First-principles data

Within Boltzmann equation in r2SCAN+rVV10, ordered Mg0.5Cd0.5Se (Pna21) (temperature: 300) is found to have a r²SCAN+rVV10 κl,avg at T = 300 K of 4.25 W/(m K), a κ_lat along the lowest-conductivity axis (T = 300 K, BTE, r²SCAN) of 3.91 W/(m K), a κph anisotropy ratio (max/min, 300 K, r2SCAN-BTE) of 1.21, a ⟨Γ/ω⟩ (phonon BTE, r2SCAN, 300 K) of 1.22 % and a fraction of the phonon thermal conductivity carried by interband tunneling at 300 K (r2SCAN BTE) of 2.34 %.
Within r2SCAN+rVV10, Co3(C2O4)(SeO3)2 (C2/m) is found to have a volume of 11.9 Å3/atom.
Within DFT-r2SCAN, FeVAs2 (Pmc21) is found to have a net magnetization of 0.00 Bohr magnetons per atom.
Within HSEsol, ZnAlPS (R3m) is found to have a net magnetization of 0.00 Bohr magnetons per atom.
calcio-olivine (Ca2SiO4) was studied in r2SCAN+U, of the electrons alone, at long wavelengths, where its n_max − n_min equals 0.018 and its optical index n equals 1.680. In the lab, it shows a size of the birefringence of 0.012 (γ) and a refractive index of 1.645 (γ (shannonite), at 589 nm, middle principal value).
monoclinic ZrO2 (P21/c) was studied in PBE0, where its calculated direct band gap equals 6.09 eV, its calculated Eg^SOC equals 6.04 eV, its density ρ equals 5.83 g/cc and its E_compound − E_competing phases equals -355 meV/atom. In experiments on it, the smallest direct gap is 5.3 eV (monoclinic, electron energy loss spectroscopy), the band gap is 5.83 eV (monoclinic, direct) and the density is 5.82 g/cm³ (monoclinic).
CdNaPO4 (Pnma) was studied in at 0 K, the Pockels tensor, where its largest linear electro-optic coefficient at constant strain equals 0.00 pm/V, its highest ratio of constant-strain n³r to relative permittivity along the field equals 0.00 pm/V and its clamped Pockels figure of merit n³r maximised over direction equals 0.0 pm/V.
ZrTeS (P-3m1) was studied in DFT-HSE06, where its calculated energy band gap equals 0.00 eV.